Calculated properties

crystal  symmetry  functional  result  experimental value
Cu4TiS4  I-42m  DD-r²SCANH with spin-orbit coupling  offset of the lowest direct gap above the band gap computed with DD-r²SCANH 0.30 eV  -
Na7Fe3O8  C2  r2SCAN  V/N 13.4 Å³/atom  Na7Fe3O8 (P-1): volume = 13.67 Å³/atom (diffraction)
Sr2CoO3Cl  Pmmn  r²SCAN+rVV10  V/N 15.3 Å³/atom  Sr2CoO3Cl (P4/nmm): volume = 15.22 Å³/atom (diffraction)
Na2ZnAlF7 weberite  -  HSE06  theoretical lowest direct bandgap 7.37 eV  -